Computed values

We ran WC on a free-standing 2D crystal of HfZrSn<sub>2</sub>Se<sub>8</sub> (with the lattice vectors of HfZrSn<sub>2</sub>S<sub>8</sub>) and found that its CBM depth below vacuum is 5.2 eV.
When zinc sulfate (No. 62) is calculated with DFT (PBEsol), the lattice parameter a is 8.614 Å, the cell length b is 6.677 Å, the c lattice constant is 4.767 Å, the calculated density is 3.911 g cm⁻³ and the average nearest-neighbour interatomic distance is 1.564 Å. Measurements on it find a = 8.604, b = 6.746, c = 4.774 Å (crystal structure refinement, on the paper's own axes) and a density of 3.8 g/cm³.
We ran LDA+U on In<sub>2</sub>FeF<sub>4</sub> (No. 139) and found that its density of states N(E) averaged over approximately E<sub>F</sub> ± 0.2 eV is 0.494 states/eV per atom, its spin polarisation near the Fermi level is -98.34 % and its largest local spin magnetic moment μ<sub>spin</sub> is 3.428 μ_B.
When zinc silicon nitride (No. 160) is calculated with PET-MAD-S 1.6 (machine-learned potential) (remark: without LO-TO splitting), the highest-frequency Γ mode without LO–TO splitting is 1014 cm^-1.